First-principles data

| crystal | space group | system | functional | remark | result | experiment |
|---|---|---|---|---|---|---|
| TlFe(CO₃)(SeO₃) | R3 | (101̄4) surface plane | r2SCAN+U+rVV10 | - | surface energy per unit area 0.5 J/m2 | - |
| Rh2CuAuZn2Ge | Imm2 | - | r2SCAN meta-GGA | - | shear elastic modulus 36 GPa; Young's modulus (Y) 102 GPa | - |
| α-cupric nitrate (010) | - | - | r2SCAN+U+rVV10 | - | surface energy per unit area 0.2 J/m2 | - |
| LiRhAl₂ (112̄0) | R3̄m | - | r2SCAN meta-GGA | - | work function Φ 3.9 eV | - |
| IrSn₂ | Fm3̄m | - | SCAN | - | average volume per atom 21 Å^3/atom | volume = 21.22 Å³/atom (diffraction) |
| BaZr4N6 | Cmcm | - | r2SCAN meta-GGA | - | average volume per atom 14 Å^3/atom | - |
| NbMnSb | P4/nmm | - | r2SCAN meta-GGA | - | net spin moment 0.0 μB per atom | - |
| PtGeO₄ | Cmmm | - | HSE06 hybrid DFT | - | calculated smallest direct band-gap energy Eg,dir 1.25 eV | - |
| LaPdGa | Pnma | - | r2SCAN meta-GGA | - | average volume per atom 22 Å^3/atom | - |
| YPd₅Hg₄ | Cmmm | - | r2SCAN meta-GGA | - | formation enthalpy -0.4 eV atom⁻¹ | - |
| Mo₂Pd (001) | C2/m | slab: large | r2SCAN meta-GGA | - | ΔE_F* (r2SCAN) -0.10 eV | - |
| Cs3In4B4N4 | P-6m2 | - | r2SCAN+rVV10 | - | decomposition energy (negative if stable) 76 meV atom⁻¹; D(EF) 0.48 per eV per atom | - |
| Y₄TeS₅ | C2 | - | r2SCAN+rVV10 | - | average volume per atom 27 Å^3/atom | - |
| Y₂Ni₂Sn (001) | Immm | without spin polarization | r2SCAN meta-GGA | - | surface energy per unit area 1.2 J/m2 | - |
| Bi₂HgS₄ | C2/m | - | r2SCAN+rVV10 | - | calculated smallest direct band-gap energy Eg,dir 1.52 eV; calculated E_gap with SO coupling 1.04 eV | - |
| 1T-titanium(IV) sulfide | - | - | r2SCAN+rVV10 | - | net spin moment 0.0 μB per atom | - |
| FeAsO₄ (iron(III) arsenate) | P3₁21 | - | r2SCAN+U | - | formation enthalpy -1.5 eV atom⁻¹ | FeAsO4 (P21/c): formation enthalpy = -899 kJ/mol (298.15 K, calorimetry) |
| PtZn₃ (112) | I4/mmm | - | r2SCAN meta-GGA | - | surface energy per unit area 1.2 J/m2 | - |
| PtIn₃₂Sb₃₁ | Cm | - | r2SCAN+rVV10 | - | average volume per atom 34 Å^3/atom | - |
| Cu₂TeS₃ | Cc | - | the study of doping limits (r2SCAN+rVV10, against HSE06's band edges) | - | p-type dopability limit above the valence band edge -0.02 eV; n-type Fermi-level pinning position below the conduction band edge 0.80 eV | - |
| Sr₂AlCrO₅ (211) | Ima2 | - | r2SCAN meta-GGA | - | surface energy per unit area 1.5 J/m2 | - |
| W₃CoGa₂C | Fd3̄m | - | DFT (PBEsol) | - | calculated density 14.41 g/cm^3; decomposition energy (negative if stable) 72 meV atom⁻¹; D(EF) 0.62 per eV per atom | - |
| Zr3O3N2 | C2/c | - | r2SCAN meta-GGA | - | formation enthalpy -2.8 eV atom⁻¹ | - |
| Sr₅In₄ (100) | C2/m | - | r2SCAN meta-GGA | on (100), N next to Sr, H to In and Sr | dissociative adsorption barrier of gas-phase NH₃ (r2SCAN) 0.17 eV; Ea(NH₃* dissociation, r2SCAN) 0.90 eV; r2SCAN transition-state energy for NH₃ dissociation 0.17 eV; adsorption energy ΔE_ads of NH₃ dissociated into neighboring fragments, calculated with r2SCAN -1.29 eV | - |
| Cu3VO4 | C2/c | - | r2SCAN+U | - | average volume per atom 11 Å^3/atom | - |
| CsRh₃O₆ | P4̄ | - | r2SCAN meta-GGA | - | calculated energy gap 0.0 eV | - |
| CsNb₂O₄ | P4/mmm | - | r2SCAN meta-GGA | - | calculated density 6.62 g/cm^3; decomposition energy (negative if stable) 143 meV atom⁻¹; E_coh 6.00 eV atom⁻¹; D(EF) 0.24 per eV per atom | - |
| Pb3Pt2Sn3O16 | P2 | - | HSEsol | - | calculated energy gap 1.5 eV | - |
| Ga2TaSbO8 | Imm2 | - | HSE06 hybrid DFT | - | calculated energy gap 4.2 eV | - |
| CdZnO2 | P41212 | (100) surface | r2SCAN meta-GGA | - | ionisation energy 5.4 eV | - |
| Y3AlO6 | Cmc21 | - | derived from the study of a defect (r2SCAN, against HSE06's band edges), and from the study of self-trapping (r2SCAN, with the carrier's self-interaction removed) | - | reaction energy for replacement of a hole by a proton -1.01 eV | - |
| LiCdInS₃ | C2/m | - | HSE06+D3 | - | calculated smallest direct band-gap energy Eg,dir 2.42 eV; calculated E_gap with SO coupling 2.41 eV; calculated density 4.12 g/cm^3; decomposition energy (negative if stable) 72 meV atom⁻¹ | - |